Calculated properties

Task: estimate the r2SCAN result for Os2Zr4C (Fd-3m, No. 227).
Answer: volume 17.3 Å³ per atom

Q: What does r²SCAN+D4 give for zirconium phosphite (Zr(HPO3)2) (P-3m1, No. 164)?
A: The volume is 12.6 Å³ per atom.
Experimentally, it has a volume of 12.89 Å³/atom (diffraction).

Task: estimate the r2SCAN result for MnRhAl2 (I4/mmm).
Answer: volume 13.7 Å³ per atom

Q: What does r2SCAN give for DyNi4P3 (P4/mmm)?
A: The volume is 13.0 Å³ per atom.

Task: estimate the r²SCAN+rVV10 result for Lu2CoGa3 (P-3m1).
Answer: volume 17.8 Å³ per atom
Experimentally, Lu2CoGa3 (P63/mmc) has a volume of 18.46 Å³/atom (diffraction).

Task: estimate the r²SCANh result for VCaSi2O6 (C2/c, No. 15).
Answer: volume 11.2 Å³ per atom

Task: estimate the r2SCAN result for Co7Fe3 (C2/m, No. 12).
Answer: volume 11.2 Å³ per atom

Q: What does r2SCAN give for NaMgF3 (Pnma)?
A: The volume is 11.1 Å³ per atom.
Experimentally, NaMgF3 (Pnma) has a volume of 11.23 Å³/atom (225 K, diffraction).

Q: What does r2SCAN give for VHf16Sc7N16 (Fmmm, No. 69)?
A: The volume is 13.9 Å³ per atom.

Q: What does r2SCAN give for AlCo6Sc12 (Im-3, No. 204)?
A: The volume is 18.9 Å³ per atom.

Q: What does r²SCAN+rVV10 give for face-centered cubic thallium metal (no spin)?
A: The volume is 28.8 Å³ per atom.
Experiment gives Tl (P63/mmc) a volume of 28.04 Å³/atom (5 K, diffraction).

Task: estimate the r2SCAN result for Ta4Ru (I4/m).
Answer: volume 17.0 Å³ per atom